Computed values

According to r²SCAN, GaIn<sub>3</sub>N<sub>4</sub> (space group Pmn2<sub>1</sub>) has a lowest optical phonon frequency at Γ (imaginary shown as negative) of 87.37 cm⁻¹.

According to LAK, Sr<sub>4</sub>Ir<sub>4</sub>AlSnSi<sub>2</sub> (space group I4mm) has an average volume per atom of 24.2 Å3/atom.

At the LAK level, RhPb2 (space group Fm-3m) (remark: doubtful) shows a mean density of states in a window of roughly ±0.4 eV centred on E<sub>F</sub> of 0.602 states/eV per atom.

At the DFT-LDA level, TaMoIr<sub>2</sub> (space group Pmmm) (remark: doubtful: it includes the strain energy of another functional's geometry) shows an enthalpy of formation of -0.43 eV per atom.

At the GGA-PBEsol level, In<sub>2</sub>BiSbSe<sub>4</sub> (space group P2/m) (under biaxial strain of +0.8% in the (001) plane) shows a strain energy E<sub>s</sub> of 0.696 meV per atom and an average in-plane stress (σ<sub>xx</sub> + σ<sub>yy</sub>)/2 (tensile > 0) of 0.523 GPa.

At the HISS level, SrPd<sub>3</sub>Au<sub>2</sub> (space group P6/mmm) shows a mean density of states in a window of roughly ±0.2 eV centred on E<sub>F</sub> of 0.238 states/eV per atom.

According to r²SCAN, Ag<sub>2</sub>Ru<sub>5</sub> (space group I4/mmm) has a bulk modulus B of 213 GPa.

According to DFT-LDA, SnSiO<sub>4</sub> (space group Cmmm) (under biaxial strain of +1% in the (010) plane) has a calculated E<sub>gap</sub> of 1.90 eV.

According to PET-OMat-S (machine-learned potential), Zr<sub>3</sub>TiFe<sub>2</sub>Al<sub>6</sub> (space group R3m) has a bulk modulus B of 118 GPa.

According to HSE, tungsten digermanide (WGe<sub>2</sub>) (space group I4/mmm) (under biaxial strain of -2% in the (001) plane) has a mean density of states in a window of roughly ±0.2 eV centred on E<sub>F</sub> of 0.143 states/eV per atom, a strain energy E<sub>s</sub> of 18.05 meV per atom and an average in-plane stress (σ<sub>xx</sub> + σ<sub>yy</sub>)/2 (tensile > 0) of -9.768 GPa.

At the HSE level, Mg<sub>2</sub>Hg<sub>2</sub>Se<sub>3</sub>Te (space group R3m) shows a calculated E<sub>gap</sub> of 0.84 eV.

According to HSE, Al<sub>2</sub>NP (space group Cm) (ε_[100] = -3%, uniaxial) has a calculated E<sub>gap</sub> of 0.95 eV.

According to HSE, BaSrRu<sub>4</sub>Ge<sub>2</sub>AsP (space group Amm2) has a polycrystalline longitudinal sound velocity of 4.615 km s⁻¹, a speed of sound (shear waves, polycrystal) of 2.877 km s⁻¹ and a θ<sub>D</sub> from the mean sound velocity of 349.7 K.

At the r²SCAN level, vanadium tetraphosphide (VP<sub>4</sub>) (space group C2/c) (under biaxial strain of -2.4% in the (100) plane) shows a mean density of states in a window of roughly ±0.2 eV centred on E<sub>F</sub> of 0.421 states/eV per atom, a strain energy E<sub>s</sub> of 14.21 meV per atom and an average in-plane stress (σ<sub>xx</sub> + σ<sub>yy</sub>)/2 (tensile > 0) of -6.340 GPa.

At the LDA+U+SOC level, Dy<sub>2</sub>Ni<sub>2</sub>Te (space group P-6m2) shows a mean density of states in a window of roughly ±0.2 eV centred on E<sub>F</sub> of 1.164 states/eV per atom, a highest spin moment of any atom of 4.892 μ_B and a largest absolute orbital contribution to an atom's magnetic moment of 1.175 μ_B.

At the PET-OMAD-S (machine-learned potential) level, CdZn<sub>5</sub>STe<sub>4</sub>Se (space group Cm) shows an arithmetic mean of the Voigt and Reuss shear moduli of 23.19 GPa, a VRH Young's modulus of 60.49 GPa, a max. Γ phonon freq. (computed cell) of 292.5 cm⁻¹, a CdZn<sub>5</sub>SSe<sub>5</sub>–CdZn<sub>5</sub>STe<sub>5</sub> mixing energy (Cm endmembers as reference) of 10.41 meV per atom, a Voigt-Reuss-Hill Poisson ratio ν<sub>VRH</sub> of 0.304 and a polycrystalline longitudinal sound velocity of 3.849 km s⁻¹.

According to N12, MgY<sub>2</sub>Ag (space group Fm-3m) has a lowest optical phonon frequency at Γ (imaginary shown as negative) of 87.64 cm⁻¹.

According to r²SCAN, CdMg2STe2 (space group C222) has a conduction-band effective mass of 0.16 mₑ.

According to HISS, La<sub>2</sub>AgIn<sub>3</sub> (space group P3m1) (remark: without LO-TO splitting) has a highest optical phonon frequency at Γ of 160 cm⁻¹.

According to GGA-PBEsol, Au2ZnSnTe4 (space group I-4) has a lowest optical phonon frequency at Γ (imaginary shown as negative) of 24.45 cm⁻¹.

According to r2SCAN+SOC, RuPt<sub>2</sub>AgAl<sub>2</sub> (space group P-4m2) has an average volume per atom of 17.5 Å3/atom.

At the HSE level, Sn<sub>2</sub>CSi (space group P-6m2) shows a mean density of states in a window of roughly ±0.2 eV centred on E<sub>F</sub> of 0.091 states/eV per atom.

At the BLYP level, Na<sub>2</sub>Pd<sub>3</sub>O<sub>4</sub> (space group Immm) (ε_[001] = +1%, uniaxial) shows an average volume per atom of 13.3 Å3/atom.

According to GGA-PBEsol, TiNiGe (space group P-62m) has an elastic stiffness coefficient c<sub>33</sub> of 260.8 GPa, an elastic stiffness coefficient c<sub>44</sub> of 114.9 GPa, a Voigt-Reuss-Hill Poisson ratio ν<sub>VRH</sub> of 0.288, a polycrystalline longitudinal sound velocity of 6.291 km s⁻¹, a speed of sound (shear waves, polycrystal) of 3.435 km s⁻¹ and a θ<sub>D</sub> from the mean sound velocity of 479.1 K.

At the HSE level, TaNbN<sub>2</sub> (space group Amm2) shows an enthalpy of formation of -1.24 eV per atom.

According to BLYP, CuAgAl<sub>2</sub>Br<sub>8</sub> (space group C2) (remark: doubtful) has a m<sub>h</sub>* (harmonic average over directions) of 4.043 mₑ.

According to DFT-LDA, Nb<sub>3</sub>Se<sub>2</sub> (space group I4/mmm) has a mean density of states in a window of roughly ±0.2 eV centred on E<sub>F</sub> of 0.462 states/eV per atom.

According to r2SCAN+SOC, AgInTe2O8 (space group C2/m) (+3% biaxial strain in the (001) plane, other dimensions held) has a strain energy E<sub>s</sub> of 10.08 meV per atom and an average in-plane stress (σ<sub>xx</sub> + σ<sub>yy</sub>)/2 (tensile > 0) of 3.219 GPa.

According to HSE, Be<sub>2</sub>SrAs<sub>2</sub> (space group P-3m1) has an average volume per atom of 19.0 Å3/atom.

According to r²SCAN, Hf<sub>2</sub>InN (space group R3m) has a crystallographic density D<sub>x</sub> of 12.03 g/cm^3, an average nearest-neighbor distance of 2.452 Å, a lattice parameter a of 3.227 Å, a c of 22.31 Å and a minimum pair distance r<sub>min</sub> around In sites of 3.081 Å.

According to HSE, diantimony trioxide (Sb<sub>2</sub>O<sub>3</sub>) (space group Fdd2) has a calculated smallest valence-to-conduction band gap at the same k-point of 4.374 eV. In the lab, Sb2O3 (Pccn) shows an optical gap of 3.32 eV (taking the transition as direct, at an unstated temperature, by diffuse reflectance, on a powder).

At the GGA-PBEsol level, barium indium oxide (Ba<sub>2</sub>In<sub>2</sub>O<sub>5</sub>) (space group P4/mmm) (remark: doubtful) shows a static ε<sub>r</sub> of 63.5.